First-principles data

SrPbSn2O6 (space group R3), ε_[0001] = +1.6%, uniaxial
functional: r2SCAN meta-GGA
static relative permittivity: 13.1

CaMgSi2N4 (space group I-4)
functional: SevenNet-0 (machine-learned potential)
remark: without LO-TO splitting
highest Γ-point phonon frequency: 846 cm-1

KNa3C4N4 (space group Fmm2)
functional: DFT (PBEsol)
remark: doubtful: the cell and its end members may not have kept one structure
formation energy referenced to the Pmmn phases of NaCN and KCN: 7.423 meV per atom

4H-tin(IV) sulfide, shear strain of +2.25% between the [1-100] and [0001] directions
functional: HSE06+D3(BJ)
calculated band gap Eg: 2.17 eV
experiment: unstrained SnS2 (4-layer polytype, P63mc): band gap 2.22 eV (optical absorption)

CaMgZn2Cd (space group I-4m2)
functional: SG4
V/N: 21.4 Å³/atom

cadmium diarsenide (CdAs2) (space group I4122)
functional: PET-OMAD-S (machine-learned potential)
bulk modulus B: 41 GPa

TaIr3 (space group P63/mmc)
functional: DFT-LDA
formation energy per atom: -0.68 eV per atom

CdHgS2 (space group I-42d), (100)-plane biaxial strain: +1.5%
functional: optB88-vdW
remark: without LO-TO splitting
highest Γ-point phonon frequency: 284 cm-1

Al4PAs3 (space group Amm2), under 2 GPa
functional: MGGAC
calculated band gap Eg: 2.12 eV

Cd2HgCu2S5 (space group R3m)
functional: HISS
calculated band gap Eg: 0.00 eV

W2PtNi (space group Pmm2)
functional: DFT (PBEsol)
lowest Γ-point phonon frequency excluding acoustic modes (imaginary reported as negative): 83.97 cm-1
electron-phonon coupling strength λ: 0.322
mean free path le of conduction electrons at 300 K: 6.103 nm

Na2AgAsS4 (space group I-4)
functional: DFT-LDA
calculated Eg^dir: 1.172 eV

ScHfRuCo (space group F-43m)
functional: r2SCAN meta-GGA
unit cell dimension a: 6.335 Å
mass density: 10.02 g/cm³
average distance from each atom to its closest neighbor: 2.743 Å

3R-niobium diselenide, ε_[11-20] = -1.5%, uniaxial
functional: r2SCAN-L
density of electronic states g(E) within roughly 0.2 eV on either side of the Fermi level: 0.956 states/eV per atom
average Fermi velocity: 2.225 10⁵ m/s

Ba3Lu2S6 (space group I4/mmm)
functional: PET-OMat-S (machine-learned potential)
V/N: 29.8 Å³/atom

KRbMg3GeP4 (space group P2), ε_[001] = +1.2%, uniaxial
functional: RS-DDH
calculated Eg^dir: 2.271 eV

MoRu2Co (space group P4/mmm)
functional: r2SCAN meta-GGA
e-ph resistivity at 300 K (I ∥ ab): 12.69 uOhm cm
phonon resistivity ρph parallel to c at T = 300 K: 15.04 uOhm cm
electron-phonon coupling strength λ: 0.477
mean free path le of conduction electrons at 300 K: 6.958 nm

GaSi3C3N (space group Pm)
functional: r2SCAN meta-GGA
unit cell dimension a: 5.072 Å
b: 3.092 Å
lattice constant c: 5.364 Å
mass density: 4.027 g/cm³
average distance from each atom to its closest neighbor: 1.860 Å
lattice angle β of the conventional cell: 90.24 degrees

HSbS2 (space group C2/m)
functional: mBJ
calculated Eg^dir: 2.017 eV

HfPtCuZn (space group F-43m)
functional: DFT (PBEsol)
bulk modulus B: 171 GPa

Mg2ScWS3O3 (space group P1)
functional: PET-OMAD-S (machine-learned potential)
remark: without LO-TO splitting
highest Γ-point phonon frequency: 868 cm-1

SnPb3S3Se (space group R3m)
functional: DFT (PBEsol)
mass density: 7.353 g/cm³
average distance from each atom to its closest neighbor: 2.937 Å
unit cell dimension a: 4.181 Å
lattice constant c: 40.97 Å
average distance from the Sn site to its 6 nearest neighbors: 2.892 Å

CsO4Br (space group F-43m), at the lattice parameters of CsO4Cl
functional: RS-DDH
calculated band gap Eg: 7.99 eV

Rb2Ca2SbBi (space group P4mm), +1.5% uniaxial strain along [100]
functional: r2SCAN+D4
lowest Γ-point phonon frequency excluding acoustic modes (imaginary reported as negative): 43.57 cm-1
mean high-frequency relative permittivity: 5.749
orientationally averaged refractive index in the long-wavelength limit: 2.398

titanium orthosilicate (TiSiO4) (space group Cmmm)
functional: RPA@r2SCAN
formation energy per atom: -2.99 eV per atom

SnCl3Br (space group Pmn21)
functional: HSE06+D3(BJ)
remark: without LO-TO splitting
highest Γ-point phonon frequency: 394 cm-1

SrSnS2 (space group Pmc21)
functional: DFT-LDA
remark: doubtful: the gap is so narrow that the bands may be inverted
electron band mass: 0.12 m₀

CsRbOsO2F4 (space group Cm), +3% biaxial strain in the (001) plane
functional: r2SCAN meta-GGA
static relative permittivity: 9.5

ZnCd3Hg2Se4Te2 (space group Cm)
functional: MACE-MPA-0 (machine-learned potential)
Hill shear modulus: 14.31 GPa
aggregate Young's modulus Y (VRH): 38.32 GPa
maximum zone-centre phonon frequency ω_max of the modelled cell: 173.1 cm-1
formation energy referenced to the P3m1 phases of Cd2HgSe2Te and Zn2HgSe2Te: 5.240 meV per atom
νH: 0.339
isotropic aggregate VP: 3.110 km/s

Ca3Fe2PbO9 (space group P-3m1)
functional: DFT (PBEsol)
bulk modulus B: 83 GPa

La4ZnIn (space group P4/mmm)
functional: HSE06 hybrid DFT
calculated band gap Eg: 0.00 eV

Ca2AgAu (space group Fm-3m)
functional: r2SCAN meta-GGA
V/N: 24.2 Å³/atom